{"compound": "cubic MgAg2Sc", "space_group": "Fm-3m, No. 225", "method": "PET-OMAD-S (machine-learned potential)", "bulk elastic modulus [GPa]": 76}
{"compound": "L12 Pd3Ti", "method": "PET-OMat-S (machine-learned potential)", "cell volume per atom [A^3/atom]": 15.1, "measured": "volume 13.94 Å³/atom (diffraction)"}
{"compound": "cubic InB3N4", "space_group": "P-43m, No. 215", "system": "+1.5% (001) biaxial strain", "method": "MACE-MPA-0 (machine-learned potential)", "strain energy per atom [meV/atom]": 4.495, "mean in-plane normal stress in the tension-positive convention [GPa]": 5.888}
{"compound": "tetragonal AgLiCl2", "space_group": "P4/mmm, No. 123", "method": "r2SCAN+D3(BJ)", "cell volume per atom [A^3/atom]": 19.4}
{"compound": "rocksalt yttrium monoselenide", "method": "r2SCAN+rVV10", "formation energy [eV/atom]": -2.05}
{"compound": "gallium(III) antimonide", "method": "DFT (PBEsol)", "theoretical Vickers hardness (Hv, empirical model) [GPa]": 4.648, "longitudinal wave velocity of the polycrystalline aggregate [km s⁻¹]": 4.083, "transverse wave speed cT in a polycrystalline solid [km s⁻¹]": 2.351, "elastic Debye temperature θD [K]": 254.3, "measured": "Knoop hardness 4.48 GPa (sphalerite, varies by 0.27 GPa with indenter orientation), longitudinal speed of sound 4.26 km/s (298 K), transverse speed of sound 2.52 km/s, Debye temperature 270 K (zincblende, 80 K, calorimetric, specific heat)"}
{"compound": "cristobalite-type boron arsenate", "system": "external pressure of 3 GPa", "method": "DFT (PBEsol)", "electron effective mass [m_0]": 0.66}
{"compound": "tetragonal AlGaN2", "space_group": "P4/mmm, No. 123", "system": "+1.2% (001) biaxial strain", "method": "DFT (PBEsol)", "bulk elastic modulus [GPa]": 234}